Calculated properties

At the PBE0 level, rhombohedral cesium germanium chloride shows a volume of 34.0 Å³ per atom.

According to DFT (PBE), zircon-type LuVO4 (I41/amd) has a formation energy of -2.98 eV per atom.

At the PBE+D3 level, CZTSe (Cu2ZnSnSe4) (I-42m) shows a lattice constant a of 5.680 Å and a lattice constant c of 11.360 Å. Experiment gives it a = 5.681, c = 11.34 Å (stannite, 300 K).

At the DFT-LDA level, CsTa3O6(SeO3)2 (P-3m1) shows a volume of 14.9 Å³ per atom. Experiment gives it a volume of 15.47 Å³/atom (293 K, diffraction).

According to LAK, Cs2ZnGe3Se8 (P212121) has a formation energy of -0.76 eV per atom.

According to LAK, rubidium hexafluorozirconate (Rb2ZrF6) (P-3m1) has a formation energy of -3.77 eV per atom.

According to r2SCAN+rVV10, cubic double perovskite barium zinc tungstate has a cohesive energy of 5.94 eV per atom.

At the r2SCAN meta-GGA level, skutterudite cobalt triarsenide shows a lattice constant a of 8.205 Å. Measurements on it find a = 8.204 Å.

According to r2SCAN0, rock-salt calcium sulfide has a calculated band gap of 4.38 eV. As measured, it has a band gap of 4.41 eV.

According to BLYP, CuInTe2 (I-42d) has a volume of 33.6 Å³ per atom. Experiment gives it a volume of 29.33 Å³/atom (diffraction).

According to BLYP, CsSc(SeO3)2 (Pnma) (remark: it relaxed far from the starting structure) has a lattice constant a of 18.401 Å, a lattice constant b of 5.739 Å and a lattice constant c of 7.367 Å. When it is measured, a = 17.48, b = 5.604, c = 6.992 Å (298 K, diffraction, on the paper's own axes).

According to r2SCAN+D3, alpha-tungsten hexachloride has a lattice constant a of 6.096 Å and a lattice constant c of 16.713 Å. In experiments on it, a = 6.09, c = 16.68 Å (α).